r²SCAN gives tetragonal Zr$_{2}$FeCu (P4/mmm, #123) a zirconium electric field gradient (V$_{zz}$) of 3.20 ×10²¹ V/m², an EFG asymmetry parameter η at the Zr site of 0.33, an unsigned quadrupole coupling constant (QCC) of Zr of 13.6 MHz, a highest pure quadrupole resonance frequency of zirconium of 4.01 MHz, an iron electric field gradient (V$_{zz}$) of -1.10 ×10²¹ V/m² and an EFG asymmetry parameter η at the Fe site of 0.00.
r²SCAN predicts that trigonal IrCuZn (P3m1, #156) has a C$_{abs}$/V of a small sphere in water (400–700 nm) of 13 μm²/μm³ and a C$_{abs}$/V of a small sphere in water (700–1350 nm) of 4.4 μm²/μm³.
r²SCAN predicts that rhombohedral Cu$_{3}$TeS$_{3}$Cl (R3m, #160) has a B/G ratio of 3.45, a longitudinal sound velocity of 4.23 km/s, a transverse sound velocity of 1.94 km/s, a v$_{m}$ of 2.18 km/s, a characteristic Debye temperature Θ of 239 K and a theoretical minimum κ$_{L}$ of 0.61 W/m-K.
r²SCAN predicts that La2Ni2In (Cmmm) has an avg. Bader charge (La) of 1.29 e, an avg. Bader charge (Ni) of -0.88 e and an avg. Bader charge (In) of -0.81 e.
r²SCAN predicts that Dy-211 (BaDy$_{2}$CuO$_{5}$) has a cell volume per atom of 13.6 Å3/atom. In experiments on it, the volume is 13.81 Å³/atom (diffraction).
r²SCAN predicts that monoclinic BaAgZnF$_{7}$ (P2$_{1}$/c, #14) has a conduction-band effective mass of 19.00 mₑ.
HSE gives monoclinic Tl$_{2}$HgPuSe$_{4}$ (P2/m, #10) (remark: HSE06 closes the semilocal gap, though in our runs on magnetic salts it nearly always widened so narrow a gap, so its electrons may have settled in another state) a calculated E$_{g}$ of 0.00 eV.
r2SCAN+SOC predicts that cubic W$_{2}$Fe$_{21}$B$_{6}$ (Fm-3m, #225) has a magnetic polarization J (spin only) of 1.78 T.
r²SCAN gives rock-salt YS a plasma frequency ω$_{p}$ of 6.93 eV, an rms band velocity at the Fermi level of 9.24 ×10⁵ m/s and a ρ$_{0}$ × λ of 9.97 ×10⁻¹⁶ Ω m².
r²SCAN gives CaZn2In2 (I4/mmm) a spectral reflectance R(λ) at 450 nm of 64 %, a spectral reflectance R(λ) at 550 nm of 59 %, a spectral reflectance R(λ) at 633 nm of 61 % and a spectral reflectance R(λ) at 650 nm of 60 %.
r²SCAN predicts that tetragonal YScRuRh (P4mm, #99) has a real permittivity ε′ at 633 nm of -2.4 and an imaginary dielectric function ε$_{2}$(633 nm) of 12.
r2SCAN+SOC gives trigonal Ag$_{2}$ScAlO$_{4}$ (P-3m1, #164) a valence-band spin splitting Δ$_{v}$ of 0.00 meV, a spin-splitting parameter α of the valence band of 0.00 eV Å, a CB spin splitting of 0.00 meV and a spin-splitting strength α in the conduction band of 0.00 eV Å.
r²SCAN predicts that monoclinic MgAu$_{5}$ (C2/m, #12) has a CIELAB lightness L* of 88, a CIELAB a* of 3, a CIELAB b* of 25 and a CIELAB chroma C* of 25.
r²SCAN predicts that orthorhombic Zr$_{2}$As (Pnma, #62) has a cell volume per atom of 19.9 Å3/atom.
r2SCAN+U gives monoclinic Ca$_{2}$NbWO$_{6}$ (P2$_{1}$/c, #14) an elastic constant C$_{44}$ of 77.5 GPa, an elastic constant C$_{55}$ of 63.8 GPa, an elastic constant C$_{66}$ of 116 GPa, an elastic constant C$_{15}$ of 6.0 GPa, an elastic constant C$_{25}$ of 11.8 GPa and an elastic constant C$_{35}$ of -23.5 GPa.
r²SCAN gives monoclinic Na$_{3}$YPu$_{2}$S$_{6}$ (C2/m, #12) a Pu-projected spin moment magnitude from a calculation with spin-orbit coupling of 4.56 Bohr magnetons and a total spin mag. moment incl. SO coupling of 9.71 μB per formula unit.
r²SCAN predicts that triclinic Gd$_{2}$Mn$_{3}$Sb$_{4}$S$_{12}$ (P-1, #2) has an effective mass of electrons at an angle of 26° to the crystallographic a axis of 0.54 mₑ, an electron m* at 11° relative to [1−11] of 0.57 mₑ and an electron m* at 16° relative to [111] of 1.4 mₑ.
r²SCAN gives monoclinic CsNS$_{2}$O$_{4}$F$_{2}$ (P2$_{1}$/c, #14) an E$_{hull}$ of 105 meV atom⁻¹, a cohesive energy per atom of 3.95 eV/atom and a ρ of 2.96 g cm⁻³.
r2SCAN+U gives CaNiOs2O8 (Cmmm) an electronic density of states N(E$_{F}$) with SO coupling of 0.28 per eV per atom.
r²SCAN gives trigonal ordered Ba$_{0.5}$Sr$_{0.5}$CaIn (P-3m1, #164) an unscreened Drude plasma frequency ħω_p of 2.09 eV, a lowest bare plasma energy over all polarisations of 1.99 eV, an energy of the lowest plasmon mode of 9.72 eV, a plasmonic figure of merit −ε′/ε″ at 633 nm of 0.40, a solar absorptivity of the opaque material of 48 % and a visible light transmittance of a 10 nm film of 42 %.
r²SCAN gives monoclinic Sr$_{2}$AgPuO$_{6}$ (C2/m, #12) a calculated E$_{g}$ of 1.06 eV.
r2SCAN+rVV10 shifted to the HSE06 gap gives tetragonal GdOBr (P4/nmm, #129) a direct optical absorption onset E$_{onset}$ at 1 μm⁻¹ of 5.75 eV, a calculated absorption onset energy minus bandgap of 0.19 eV, a direct optical absorption onset E$_{onset}$ at 10 μm⁻¹ of 6.03 eV, a direct absorption coefficient at 589 nm of 0.00 per μm and an ideal solar cell efficiency for a 0.5 μm thick absorber with direct absorption only of 0.0 %.
r²SCAN predicts that orthorhombic Y$_{6}$Fe$_{2}$Pd (Immm, #71) has a total magnetic moment per atom of 0.00 μB per atom.
r²SCAN predicts that tetragonal La$_{2}$OsRhAs$_{2}$O$_{2}$ (P-4m2, #115) has a cell volume per atom of 18.2 Å3/atom.
r2SCAN+rVV10 gives Tl2PuSnTe4 (P2/m) a DOS(E$_{F}$) of 0.54 per eV per atom.
r²SCAN predicts that monoclinic BaPd(NO$_{2}$)$_{4}$·H$_{2}$O (P2$_{1}$/c, #14) has a conduction-band density-of-states effective mass of 8.8 mₑ, a conduction-band effective DOS at room temperature of 6.6e+20 cm⁻³, an energy separation to the next conduction band of 0.00 eV, a hole effective mass of 11 mₑ, a hole DOS effective mass of 11 mₑ and an effective density of states in the valence band at room temperature of 9.8e+20 cm⁻³.
r2SCAN+rVV10 predicts that tetragonal Fr$_{3}$Ge$_{2}$Cl$_{7}$ (I4/mmm, #139) has a m$_{e}$* in the ab plane of 0.21 mₑ and an electron effective mass along [001] of 13 mₑ.
r²SCAN gives tetragonal SrRuO$_{4}$ (I4$_{1}$/amd, #141) a G of 18.4 GPa, an elastic modulus (E) of 50.4 GPa, a Poisson's ratio of 0.37, a ρ of 4.21 g cm⁻³, an incompressibility K of 63.6 GPa and a universal elastic anisotropy index of 5.9.
r2SCAN+U predicts that rhombohedral NaV(SO$_{4}$)$_{2}$ (R-3, #148) has a m$_{e}$* in the ab plane of 12 mₑ.
r2SCAN+rVV10 predicts that Ba2SbTe5 (I4mm) has a compression modulus of 38 GPa.
r²SCAN gives tetragonal HfPd$_{6}$Au (P4/mmm, #123) an unscreened Drude plasma frequency ħω_p of 4.70 eV, a lowest bare plasma energy over all polarisations of 4.30 eV, an energy of the lowest plasmon mode of 9.03 eV, a solar absorptivity of the opaque material of 40 %, a visible light transmittance of a 10 nm film of 17 % and a width of the photon-energy range with hyperbolic dispersion of 0.00 eV.
r2SCAN+rVV10 gives AgAu2InTe4 (I-42m) a G of 7.4 GPa, an elastic modulus (E) of 21.2 GPa, a Poisson's ratio of 0.44, a ρ of 7.49 g cm⁻³, an incompressibility K of 55.0 GPa and a universal elastic anisotropy index of 2.5.